Calculated properties

Q: What does PET-OMat-S (machine-learned potential) give for In3Al3P3Sb2As (Pmm2)?
A: The bulk modulus is 55 GPa.

Task: estimate the LDA result for Br substituting for S in a sheet of WS2 (1 in 24) (remark: doubtful).
Answer: work function 4.34 eV

Task: estimate the PW91 result for Nb8C5N (Cmmm).
Answer: density of states within about 0.4 eV of the Fermi level 0.418 states/eV per atom

Q: What does r2SCAN give for SbTaS2Se2 (P-6m2) (remark: doubtful: it includes the strain energy of another functional's geometry)?
A: The energy of formation is -0.39 eV per atom.

Q: What does MACE-MPA-0 (machine-learned potential) give for the (10-10) facet of NiZnGa2 (P-3m1) (13.3-Å-thick slab)?
A: The surface energy is 0.76 J/m².

Task: estimate the PBE result for a lithium substitutional on beryllium (Li_Be) in BeZnO2 (P3m1) (1 of 9 replaced).
Answer: lattice constant a 2.997 Å, lattice constant c 5.011 Å, mean distance from the doped site to its 4 nearest neighbours 2.004 Å and change in volume per atom 1.713 %

Q: What does PET-OMat-S (machine-learned potential) give for the (110) facet of Fe2CoNi (P4/mmm) (8.1-Å-thick slab) (remark: doubtful: the cells may differ in a second way, such as a distortion that only some of them made, so their differences needn't come from the stated change)?
A: The surface energy is 2.00 J/m².

Task: estimate the PBE result for In2GaAlO6 (Cm).
Answer: density 6.008 g/cm³, mean distance to the nearest neighbour 1.966 Å, lattice constant a 11.35 Å, lattice constant b 3.145 Å, lattice constant c 6.761 Å and β of the conventional cell 104.7 °

Q: What does MACE-MPA-0 (machine-learned potential) give for GaB3Sb3P (R3m)?
A: The energy of formation is 0.22 eV per atom.

Q: What does PBE give for AgCuAs2S2 (Pmn2_1)?
A: The energy of formation is -0.12 eV per atom.

Q: What does PBEsol give for the (010) facet of In2GaAsSb2 (Imm2) (20.2-Å-thick slab) (remark: doubtful: it includes the strain energy of another functional's geometry)?
A: The surface energy is 0.47 J/m².

Q: What does PBE give for a neutral tin vacancy (V_Sn) (site 2 of 2) in HgZn2Sn3P6 (P-4m2) (24-site supercell) (remark: doubtful)?
A: The net spin moment of the cell is 0.001 μB.

Task: estimate the MACE-MPA-0 (machine-learned potential) result for a neutral bromine vacancy (V_Br) (site 4 of 4) in HfZrBr8 (P2) (30-atom supercell, referenced to the pure elements) (remark: doubtful: it includes the strain energy of another functional's geometry).
Answer: defect formation energy 2.82 eV

Q: What does r2SCAN give for the (100) surface of Li2Mg (Cmcm) (12.2 Å film)?
A: The computed band gap is 0.00 eV.

Task: estimate the HSE06 result for Si substituting for C in a sheet of C (1 in 32) (remark: doubtful).
Answer: ionization potential 4.52 eV

Task: estimate the PET-MAD-S 1.6 (machine-learned potential) result for neutral interstitial indium (In_i) in In2PAs (P-4m2) (32-atom supercell, referenced to the pure elements).
Answer: defect formation energy 2.56 eV

Task: estimate the PBE+D3(BJ) result for an atomically thin sheet of GdYBr6 (C2) (1 monolayer).
Answer: largest spin moment on one atom 6.766 μB

Task: estimate the PBE0 result for Ge3Si (P6_3mc) (biaxially strained by -1.6% in the (0001) plane).
Answer: computed widest gap near the Fermi level 1.490 eV and computed gap between filled and empty levels 1.490 eV

Task: estimate the r2SCAN result for the (001) surface of bcc Fe (Im-3m) (17.0 Å film) (remark: doubtful: it includes the strain energy of another functional's geometry).
Answer: surface energy 2.35 J/m²
Experiment gives Fe (Im-3m) a mean surface energy of 2.475 J/m² (extrapolated to 0 K, from the liquid's surface tension).

Q: What does r²SCAN+D3(BJ)-ATM give for wurtzite MgTe?
A: The volume is 33.3 Å³ per atom.
As measured, MgTe (P63mc) has a volume of 33.00 Å³/atom (diffraction).

Task: estimate the PET-OMAD-S+D3(BJ) (machine-learned potential) result for W2MoSi6 (C222).
Answer: volume 12.9 Å³ per atom

Task: estimate the AM05 result for Pd2SiGe (Pmc2_1) (remark: doubtful: it includes the strain energy of another functional's geometry).
Answer: energy of mixing from PdSi and PdGe in the Pnma structure 15.28 meV/atom

Task: estimate the PBEsol result for the (0001) facet of 4H-Ge (H-terminated 13.3 Å slab).
Answer: computed band gap 0.21 eV

Q: What does LAK give for the (110) surface of NaC (I41/acd) (7.1 Å film) (remark: doubtful: it includes the strain energy of another functional's geometry)?
A: The surface energy is 0.54 J/m².

Task: estimate the PBE+D3(BJ) result for an atomically thin sheet of WMoS2Se2 (Cm) (2 ML) (remark: doubtful).
Answer: electron affinity 3.50 eV

Task: estimate the PBEsol result for Hf3Si3N8 (P-6) (remark: doubtful: it includes the strain energy of another functional's geometry).
Answer: energy of formation -1.43 eV per atom

Q: What does PBE+D3(BJ) give for an atomically thin sheet of TiSnSe4 (P2_1/m) (2 ML)?
A: The ionization potential is 5.49 eV.

Task: estimate the PET-OMAD-S (machine-learned potential) result for a neutral lead antisite on the silicon site (Pb_Si) in PbSiGe2 (R3m) (28-atom supercell, referenced to the pure elements).
Answer: defect formation energy 0.16 eV

Task: estimate the optB88-vdW result for the (10-10) surface of NiAs-type PtSn (P63/mmc) (10.7 Å film).
Answer: density of states within about 0.2 eV of the Fermi level 0.412 states/eV per atom

Q: What does PBE give for ScGaAlN3 (P3m1)?
A: The elastic constant C13 is 103.6 GPa, the elastic constant C33 is 268.8 GPa, the elastic constant C44 is 60.45 GPa and the Poisson's ratio (Hill average) is 0.300.

Q: What does PBEsol give for ZrNbCN (P4/mmm) (biaxially strained by +3.6% in the ordered crystal's own (001) plane)?
A: The density of states within about 0.4 eV of the Fermi level is 0.377 states/eV per atom.

Task: estimate the PBE+D3(BJ) result for a neutral fluorine interstitial (F_i) in t-Te (27-site supercell).
Answer: largest shift of a host atom 0.155 Å